First-principles data

Zr₄W in I4/m, #87, with the lattice vectors of Ti₄W / hybrid DFT (HSE06) / theoretical band gap E_g: 0.00 eV
BeAg2PbSe4 in I-4 / DFT (r2SCAN) / atomic volume: 25.3 Å3/atom
wurtzite GaAs in P63mc, +6.75% shear strain between [0001] and [11-20] / GFN1-xTB (tight binding) (remark: without LO-TO splitting) / highest optical phonon frequency at Γ: 218 cm⁻¹ [lab value: GaAs (P63mc): highest zone-centre phonon = 267 cm⁻¹ (nanostructure, Raman scattering at room temperature)]
Sr₂BN₂H in R-3m, #166, with the lattice vectors of Ba₂BN₂H / hybrid DFT (HSE06) / theoretical lowest direct bandgap: 3.829 eV